DFT results

Task: estimate the GGA-PBEsol result for ordered Sc0.75Ga0.25N [Cmmm, orthorhombic].
Answer: compression modulus 211 GPa

As measured, V2C (Pbcn) has a volume of 10.99 Å³/atom (diffraction).
Q: What does r²SCAN give for V2C [Fd-3m, cubic]?
A: The cell volume per atom is 10.9 Å3/atom.

Q: What does GGA-PBE give for BiGa2N3 [P3m1, trigonal]?
A: The cell volume per atom is 14.5 Å3/atom.

Task: estimate the optB88-vdW result for Pb2Cd3ZnSe6 [P4/mmm] (at 1 GPa).
Answer: theoretical bandgap 0.00 eV

Task: estimate the GGA-PBEsol result for AgCuZn2 [P4/mmm, tetragonal] (uniaxial [110] strain of +3%).
Answer: cell volume per atom 13.8 Å3/atom

Task: estimate the SevenNet-l3i5 (machine-learned potential) result for ordered Na0.5Li0.5TaO3 [R3, rhombohedral].
Answer: cell volume per atom 11.7 Å3/atom

Task: estimate the GGA-PBEsol result for Hg3Zn3S5Se [P3m1, trigonal] (ε_biax = -1% in the (0001) plane).
Answer: cell volume per atom 22.4 Å3/atom

Q: What does GGA-PBEsol give for MnCo [P-6m2, hexagonal]?
A: The density of electronic states g(E) within roughly 0.2 eV on either side of the Fermi level is 1.301 states/eV per atom and the Fermi-surface average of v_F is 3.168 10⁵ m/s.